{"formula": "MoSi6W2", "sg": "C2/m", "case": "(001) biaxial strain, ε = -3%", "xc": "PET-OMAD-S (machine-learned potential)", "elastic strain energy [meV atom⁻¹]": 38.42, "mean in-plane normal stress in the tension-positive convention [GPa]": -16.13}
{"formula": "Bi2O2Se", "sg": "I4/mmm", "xc": "DFT-PBEsol", "cell volume per atom [Å3/atom]": 18.2, "experiment": "volume = 18.49 Å³/atom (diffraction)"}
{"formula": "SSe2V2", "sg": "P-3m1", "xc": "rSCAN", "magnetic moment [μ_B/atom]": 0.80}
{"formula": "Ga3SbAs2", "sg": "P3m1", "xc": "PET-OMat-S (machine-learned potential)", "formation energy from the elements [eV atom⁻¹]": -0.24}